Simulation summary

Au$_7$Cu (C2/m, No. 12) (ε$_{biax}$ = +1% in the (100) plane) was studied in LDA (remark: doubtful: the k-mesh, or the interpolation on it, may be too coarse), where its density of states within about 0.2 eV of the Fermi level equals 0.251 states/eV per atom. hcp Ni ((0001) in-plane biaxial strain of +3%, no out-of-plane cell relaxation) was studied in rSCAN, where its density of states within about 0.2 eV of the Fermi level equals 2.043 states/eV per atom, its spin polarisation near the Fermi level equals -86.06 % and its largest spin moment on one atom equals 0.744 μB. Measurements on unstrained Ni (Fm-3m) find an ordered moment of 0.62 μB (for Ni, neutron scattering). Within PBE, YbReMnSb$_2$ (P3m1, No. 156) (remark: 4f moments left out) is found to have a density of states within about 0.2 eV of the Fermi level of 0.496 states/eV per atom, a spin polarisation near the Fermi level of 49.17 % and a largest spin moment on one atom of 2.591 μB. Within rSCAN, Cu (at p = 2.5 GPa) is found to have a density of states within about 0.2 eV of the Fermi level of 0.280 states/eV per atom and a mean Fermi velocity of 11.60 10⁵ m/s. Within LDA, ZrTaNbN$_3$ (Imm2, No. 44) (ε$_{biax}$ = +2.4% in the (001) plane) is found to have a density of states within about 0.2 eV of the Fermi level of 0.423 states/eV per atom, an energy relative to the unstrained cell of 19.86 meV/atom and a mean in-plane stress, positive in tension of 11.85 GPa. Within PBEsol+SOC, GeRuSe4 (Cmmm) is found to have a density of states within about 0.2 eV of the Fermi level of 0.836 states/eV per atom. Ag$_2$Sn$_3$ (P$\bar{3}$m1, No. 164) was studied in PBEsol, where its density of states within about 0.2 eV of the Fermi level equals 0.448 states/eV per atom. β-LiPb (Pm-3m) was studied in r2SCAN, where its density of states within about 0.2 eV of the Fermi level equals 0.327 states/eV per atom and its mean Fermi velocity equals 14.81 10⁵ m/s. Within LDA, L12 HfRh$_3$ is found to have a density of states within about 0.2 eV of the Fermi level of 0.863 states/eV per atom and a mean Fermi velocity of 4.393 10⁵ m/s. Within r2SCAN, Zr2NbWC4 (C2/m) (-1.2% uniaxial strain along [100]) is found to have a density of states within about 0.2 eV of the Fermi level of 0.332 states/eV per atom, an energy relative to the unstrained cell of 2.559 meV/atom and a uniaxial stress, positive in tension of -5.528 GPa. Within LDA, ordered Hf$_{0.25}$Zr$_{0.75}$ (P$\bar{6}$m2, No. 187) is found to have a density of states within about 0.2 eV of the Fermi level of 0.990 states/eV per atom and a mean Fermi velocity of 3.104 10⁵ m/s. CoPdSi$_2$ (P2$_1$, No. 4) (in the unit cell of CoNiSi$_2$) was studied in LDA, where its density of states within about 0.2 eV of the Fermi level equals 0.349 states/eV per atom. Within r2SCAN, MnPtSb (F$\bar{4}$3m, No. 216) is found to have a density of states within about 0.2 eV of the Fermi level of 0.303 states/eV per atom, a mean Fermi velocity of 8.127 10⁵ m/s, a spin polarisation near the Fermi level of 41.95 % and a largest spin moment on one atom of 4.121 μB. Experimentally, it has an ordered moment of 4.02 μB (half-Heusler, for Mn, spin moment only, XMCD sum rules). Within PBE, W$_2$Ti (I4/mmm, No. 139) is found to have a density of states within about 0.2 eV of the Fermi level of 0.942 states/eV per atom and a mean Fermi velocity of 4.437 10⁵ m/s. Within PBEsol, TaMoW2 (Pmmm) is found to have a density of states within about 0.2 eV of the Fermi level of 0.406 states/eV per atom and a mean Fermi velocity of 7.637 10⁵ m/s. Li3Al2Bi2 (C2/m) (-1.6% biaxial strain in the (100) plane) was studied in PBEsol, where its density of states within about 0.2 eV of the Fermi level equals 0.225 states/eV per atom and its mean in-plane stress, positive in tension equals -0.862 GPa.